Cs2PdI2Cl4 (I4/mmm): theory against experiment

### Lattice constant a
| source | value | notes |
|---|---|---|
| DFT (r2SCAN) | 8.223 Å | calculated |
| hybrid DFT (HSE06) | 8.314 Å | calculated |
| measured | 8.146 Å | - |

### Lattice constant c
| source | value | notes |
|---|---|---|
| DFT (r2SCAN) | 8.916 Å | calculated |
| hybrid DFT (HSE06) | 9.093 Å | calculated |
| measured | 8.991 Å | - |

### Volume
| source | value | notes |
|---|---|---|
| HSEsol | 32.23 Å³/atom | calculated |
| hybrid DFT (HSE06) | 34.92 Å³/atom | calculated |
| PET-OMat-S (machine-learned potential) | 35.28 Å³/atom | calculated |
| DFT (PBE) | 35.25 Å³/atom | calculated |
| DFT (r2SCAN) | 33.49 Å³/atom | calculated |
| r²SCAN+rVV10 | 32 Å³/atom | calculated |
| the RPA on the volume (on PBEsol's orbitals) | 32.42 Å³/atom | calculated |
| DFT (PBEsol) | 31.51 Å³/atom | calculated |
| measured | 33.15 Å³/atom | diffraction |